Calculated properties

1. MgAg2 (space group Immm), -0.75% uniaxial strain along [001]: LDA density of states within about 0.2 eV of the Fermi level 0.292 states/eV per atom, mean Fermi velocity 12.34 10⁵ m/s, energy relative to the unstrained cell 0.026 meV/atom, uniaxial stress, positive in tension -0.493 GPa
2. MoAsI (space group R3m): LDA density of states within about 0.2 eV of the Fermi level 0.246 states/eV per atom, mean Fermi velocity 3.534 10⁵ m/s
3. intermetallic WRe$_2$ (space group Fmmm): r²SCAN density of states within about 0.2 eV of the Fermi level 0.843 states/eV per atom
4. In3Bi (space group Fm-3m), on the lattice of Li3Bi: r²SCAN (remark: doubtful) density of states within about 0.2 eV of the Fermi level 0.489 states/eV per atom, mean Fermi velocity 11.52 10⁵ m/s
5. InSe (indium selenide) (space group P6$_3$/mmc): PBE+D3(BJ) density of states within about 0.2 eV of the Fermi level 0.323 states/eV per atom, mean Fermi velocity 7.825 10⁵ m/s, shear modulus (Hill average) 25.49 GPa, Young's modulus (Hill average) 66.12 GPa, energy relative to the R3m structure 54.02 meV/atom, Poisson's ratio (Hill average) 0.297
6. SiC (space group P$\bar{6}$m2): LDA density of states within about 0.2 eV of the Fermi level 0.287 states/eV per atom, mean Fermi velocity 10.71 10⁵ m/s
7. Nb$_2$Si$_3$C$_5$ (space group P3m1), same cell size and shape as Ti$_2$Si$_3$C$_5$: LDA density of states within about 0.2 eV of the Fermi level 0.367 states/eV per atom
8. La$_2$IrCuSb$_4$ (lanthanum iridium copper antimonide) (space group P$\bar{4}$m2): PBE density of states within about 0.2 eV of the Fermi level 0.633 states/eV per atom
9. HfRuN$_2$ (hafnium ruthenium nitride) (space group P$\bar{3}$m1): PBE density of states within about 0.2 eV of the Fermi level 0.442 states/eV per atom
10. KWN$_2$F (space group P4/mmm): LDA density of states within about 0.2 eV of the Fermi level 0.308 states/eV per atom
11. Ti$_3$AlN$_4$ (titanium aluminum nitride) (space group R$\bar{3}$m): LDA density of states within about 0.2 eV of the Fermi level 0.357 states/eV per atom
12. NiAs-type IrSn: PBEsol density of states within about 0.2 eV of the Fermi level 0.409 states/eV per atom, mean Fermi velocity 7.494 10⁵ m/s
13. MgCuO2 (space group P-6m2): LDA density of states within about 0.2 eV of the Fermi level 0.460 states/eV per atom, mean Fermi velocity 2.900 10⁵ m/s
14. AgBeSb (space group P63mc): PBE density of states within about 0.2 eV of the Fermi level 0.102 states/eV per atom
15. intermetallic Mn$_2$PtPd (space group P4/mmm): LDA (remark: not the ground state) density of states within about 0.2 eV of the Fermi level 0.584 states/eV per atom, mean Fermi velocity 5.401 10⁵ m/s, spin polarisation near the Fermi level -41.07 %, largest spin moment on one atom 3.865 μB [expt.: ordered moment 4.093 μB (L1_0 (CuAu-I type), Pt/Pd disordered, for Mn, 296 K, neutron powder diffraction)]
16. intermetallic TiIn (space group P$\bar{6}$m2): r²SCAN density of states within about 0.2 eV of the Fermi level 0.737 states/eV per atom, mean Fermi velocity 3.798 10⁵ m/s, spin polarisation near the Fermi level -15.44 %, largest spin moment on one atom 0.933 μB